At the GGA-PBEsol level, SiGe (P21/m) (-2.4% isotropic strain within the (001) plane) shows a cell volume per atom of 20.8 A^3/atom. At the PBE+D3 level, In4Te2SeS (P3m1) shows a cell volume per atom of 32.4 A^3/atom. At the GGA-PBEsol level, phenacite-type germanium nitride shows a directionally averaged hole effective mass (harmonic mean) of 5.570 mₑ. At the GGA-PBEsol level, Pb5Ge11 (P3m1) (+1% isotropic strain within the (0001) plane) shows an E_strain of 1.744 meV atom⁻¹ and a half-trace of the in-plane stress tensor (compression negative) of 0.948 GPa. At the rSCAN level, HfZrAs4 (Pmn21) (+1.5% isotropic strain within the (100) plane) shows a calculated bandgap energy of 0.00 eV. According to GGA-PBE, Li2VSe2 (I222) has a magnetic moment per atom of 0.48 μ_B/atom. At the GGA-PBE level, ZnPb (Pmma) (remark: without LO-TO splitting) shows a highest-frequency Γ mode without LO–TO splitting of 141 cm^-1. According to GGA-PBE, Zn2SnSiO6 (R3) (+3% isotropic strain within the (0001) plane) has a directionally averaged hole effective mass (harmonic mean) of 3.184 mₑ and a half-trace of the in-plane stress tensor (compression negative) of 10.60 GPa. At the PBE+D3(BJ) level, WMoSe6 (Pmma) (external pressure of 0.5 GPa) shows a maximum distance from Mo to its first-shell neighbors of 2.478 Å and a relative volume change of -1.952 %. At the SevenNet-0 (machine-learned potential) level, Mg2ZrGeO6 (R3) shows a bulk modulus B0 of 139 GPa. At the PW91 level, YGa3N4 (Pmmm) (remark: doubtful) shows an average DOS within approximately ±0.2 eV of the Fermi level of 0.062 states/eV per atom. According to SevenNet-l3i5 (machine-learned potential), Cd2SeTe (R3m) (+1% isotropic strain within the (0001) plane) has an E_strain of 1.399 meV atom⁻¹ and a half-trace of the in-plane stress tensor (compression negative) of 0.671 GPa. According to MACE-MPA-0 (machine-learned potential), AlB2 (P6/mmm) has a cell volume per atom of 8.4 A^3/atom. According to GGA-PBEsol, a sheet of Cu2WS4 (copper tungsten sulfide) (+2% in-plane uniaxial strain perpendicular to the shortest lattice vector) has a mean distance to the closest neighbouring atom of 2.255 Å, a vertical height h between the lowest and highest atoms of 2.566 Å, a minimum first-shell coordination distance d_min of Cu of 2.304 Å, a maximum distance from Cu to its first-shell neighbors of 2.315 Å and an in-plane transverse strain of -0.194 %. According to RPBE, Zr2NCl (P-6m2) (+2.4% biaxial strain in the (0001) plane) has an average DOS within approximately ±0.2 eV of the Fermi level of 0.444 states/eV per atom and a Fermi-surface average of vF of 3.545 10⁵ m/s. According to GGA-PBE, Sr3HfTi2O9 (P4/mmm) has a cell parameter a of 4.025 Å, a lattice parameter c of 11.98 Å, a mass density of 5.828 g cm⁻³ and a mean distance to the closest neighbouring atom of 2.143 Å. According to r²SCAN, Ba2In2O5 (barium indate) (Pmm2) (remark: doubtful: it includes the strain energy of another functional's geometry) has an energy per atom referenced to the Ima2 structure of 58.50 meV atom⁻¹. At the revPBE+D3 level, cuprite (cuprous oxide) shows a softest optical mode frequency at q = 0 (negative if unstable) of -38.37 cm^-1. According to GGA-PBE, B5N4P (R3m) (-4.5% biaxial strain in (0001), no Poisson relaxation) has an average DOS within approximately ±0.2 eV of the Fermi level of 0.089 states/eV per atom, an E_strain of 52.76 meV atom⁻¹ and a half-trace of the in-plane stress tensor (compression negative) of -31.25 GPa. At the PW91 level, PbSi2C3 (P3m1) shows a single-crystal elastic constant C33 of 363.1 GPa and a single-crystal elastic constant C44 of 90.14 GPa. Experiment gives PtAl2 (Fm-3m) a volume of 17.20 Å³/atom (diffraction). According to MS2, PtAl2 (platinum dialuminide) (P4/mmm) has a cell volume per atom of 17.5 A^3/atom. According to r²SCANh, In2Ga3AlP6 (P3m1) has a calculated bandgap energy of 1.86 eV. According to r²SCAN, WVAs2Cl2 (P-6m2) has an average DOS within approximately ±0.2 eV of the Fermi level of 0.563 states/eV per atom. At the DFT-LDA level, MnCoNi6 (C2/m) shows a magnetic moment per atom of 1.02 μ_B/atom.